{"compound": "Zr3Pt2RhZn3", "space_group": "P-62m", "method": "PET-OMAD-S (machine-learned potential)", "volume [Å³ per atom]": 16.7}
{"compound": "MgS3Se2Zn4", "space_group": "R3m, No. 160", "system": "+3.6% strain applied along the [1-100] axis", "method": "PBEsol", "volume [Å³ per atom]": 21.4}
{"compound": "Au2SrYZn2", "space_group": "P-3m1, No. 164", "method": "r2SCAN", "volume [Å³ per atom]": 22.9}
{"compound": "AlNi2Si2", "space_group": "P-3m1, No. 164", "method": "PBEsol", "volume [Å³ per atom]": 12.5}
{"compound": "AuIn2", "space_group": "I4/mcm", "method": "TM", "volume [Å³ per atom]": 21.5, "experimental value": "AuIn2 (Fm-3m): volume 22.91 Å³/atom (diffraction)"}
{"compound": "NbPS", "space_group": "Immm, No. 71", "method": "HSE06", "volume [Å³ per atom]": 16.0, "experimental value": "volume 16.08 Å³/atom (diffraction)"}
{"compound": "CoLa2MnSi6", "space_group": "Amm2, No. 38", "system": "(001) in-plane biaxial strain of -1.5%", "method": "r2SCAN+SOC", "volume [Å³ per atom]": 16.7}
{"compound": "HfPt2Se6", "space_group": "R-3, No. 148", "method": "r2SCAN+D3(BJ)-ATM", "volume [Å³ per atom]": 23.6}